When ZrZn4Sb2As2 (#123) ((001) plane strained biaxially by +3%) is calculated with PBEsol, the a-axis lattice constant is 4.053 Å, the unit cell dimension c is 12.47 Å, the mass density is 6.048 g/cm3, the average nearest-neighbor distance is 2.681 Å, the minimum first-shell distance around Zn is 2.627 Å and the d_max from Zn to its first coordination shell is 2.866 Å.

When InAlO3 (P63/mmc) (-1.5% biaxial strain in the (0001) plane) is calculated with PBEsol, the directional harmonic mean hole mass ⟨1/mh*⟩⁻¹ is 1.549 m_0, the ΔE vs. the undeformed cell is 5.735 meV atom⁻¹ and the mean biaxial stress (tension positive) is -5.533 GPa.

When TaNbCSi (#160) (under 2.5 GPa pressure) is calculated with LDA, the D(E) averaged from about 0.2 eV below to about 0.2 eV above EF is 0.662 states/eV per atom and the ⟨vF⟩ is 4.924 10⁵ m/s.

We ran SevenNet-0 (machine-learned potential) on Ga2AgHf (#123) ((001) plane strained biaxially by -3%) and found that its ΔE vs. the undeformed cell is 10.66 meV atom⁻¹ and its mean biaxial stress (tension positive) is -3.367 GPa.

We ran GFN1-xTB (tight binding) on GeSiC2 (#115) ((001) plane strained biaxially by -2.25%) and found that its directional harmonic mean hole mass ⟨1/mh*⟩⁻¹ is 0.677 m_0, its ΔE vs. the undeformed cell is 12.40 meV atom⁻¹ and its mean biaxial stress (tension positive) is -7.646 GPa.

We ran r²SCAN+D3(BJ) on Se (#51) (+3% equibiaxial strain in (001), other strain components zero) and found that its average nearest-neighbor distance is 2.620 Å, its minimum first-shell distance around Se is 2.620 Å and its d_max from Se to its first coordination shell is 2.781 Å.

When Ag3Mg (#194) is calculated with PBE, the V/N is 18.0 Å³/atom. In the lab, Ag3Mg (Pm-3m) shows a volume of 17.34 Å³/atom (diffraction).

We ran PW91 on SnTiBa2O6 (#123) (remark: doubtful) and found that its directional harmonic mean hole mass ⟨1/mh*⟩⁻¹ is 1.404 m_0.

We ran PBE on Zn3SnO4 (#8) (remark: doubtful: it includes the strain energy of another functional's geometry) and found that its formation energy per atom is -1.19 eV/atom.

When W3NbSe8 (#44) (-1.5% uniaxial strain parallel to [001]) is calculated with PBE+D3(BJ), the ΔE vs. the undeformed cell is 2.662 meV atom⁻¹ and the uniaxial tensile stress (negative in compression) is -2.821 GPa.

When rock salt SrSe is calculated with GW (G₀W₀@PBE), the calculated band gap is 3.60 eV. Measurements on it find a band gap of 3.81 eV (NaCl type, single crystal, 2 K, indirect, X conduction band to Γ valence band).

When zinc blende SiGe (#216) is calculated with HSE06, the calculated band gap is 1.18 eV. Experimentally, Si0.5Ge0.5 (alloy, amorphous) has an optical gap of 1.45 eV (film, hydrogenated a-Si,Ge:H, about 50 at.% Ge, glow discharge, Tauc plot).

We ran LDA on FeGaO3 (#148) (-4.5% uniaxial strain parallel to [1-100]) and found that its largest atomic spin magnetic moment is 4.006 μ_B. Experimentally, unstrained FeGaO3 (Pc2_1n, Pna21) has an ordered moment of 4.5 μB (for Fe, Fe2 site).

We ran PET-OMat-S (machine-learned potential) on Hg2STe (#156) ((0001) plane strained biaxially by +1%) (remark: without LO-TO splitting) and found that its highest Γ-point phonon frequency is 218 cm⁻¹.

We ran PBEsol on 2H-CuAlO2 (P63/mmc) (remark: doubtful: it includes the strain energy of another functional's geometry) and found that its total energy with respect to the P3m1 structure is -476.1 meV atom⁻¹.

We ran BLYP on PbBi2Ba (#123) and found that its wavenumber of the lowest-lying optical phonon at the Brillouin zone centre (negative if imaginary) is -41.48 cm⁻¹.

We ran PBE on Li3K3PAs (#160) (remark: doubtful) and found that its directional harmonic mean hole mass ⟨1/mh*⟩⁻¹ is 1.807 m_0.

When Mg2SrN2 (#99) is calculated with GW (G₀W₀@PBE), the calculated direct band gap is 2.111 eV.

When TiO2 (#60) (in the GeO2 lattice) is calculated with PBEsol, the average nearest-neighbor distance is 1.829 Å and the average Ti-site bond length (6 nearest neighbors) is 1.910 Å.

When TlGaSeTe (Pm) is calculated with PBEsol (remark: doubtful: the gap is so narrow that the bands may be inverted), the conduction-band effective mass is 0.44 m_0.

We ran HSE06@PBE on AgBiSeCl2 (Cmcm) (on the lattice of AgBiSCl2) and found that its calculated band gap is 2.26 eV.

When Sn3Ge3As8 (#166) is calculated with r2SCAN, the D(E) averaged from about 0.4 eV below to about 0.4 eV above EF is 0.510 states/eV per atom.

We ran PBEsol on YRbOSe (#25) and found that its V/N is 29.5 Å³/atom.

We ran PBEsol on CoPt5Si2Ge (#6) and found that its a-axis lattice constant is 6.316 Å, its lattice parameter b is 3.599 Å, its unit cell dimension c is 6.376 Å, its mass density is 15.26 g/cm3, its average nearest-neighbor distance is 2.391 Å and its cell angle beta (conventional cell) is 119.1 °.